{"formula": "wolframite-type WMgO₄", "sg": "P2/c, #13", "xc": "G0W0 with the Bethe-Salpeter equation (from r2SCAN)", "computed optical energy gap from BSE on top of G0W0 [eV]": 4.43, "lowest G₀W₀-BSE excitation energy at Q = 0 [eV]": 4.47, "computed electron–hole binding energy counted in the optical gap E_opt [eV]": 1.08, "measured": "band gap = 4.06 eV (wolframite, monoclinic)"}
{"formula": "monoclinic ScOF", "sg": "P21/c", "xc": "G0W0 with the Bethe-Salpeter equation (from r2SCAN)", "remark": "estimated for the indirect exciton, with the direct one at 6.21 eV", "computed optical energy gap from BSE on top of G0W0 [eV]": 6.08}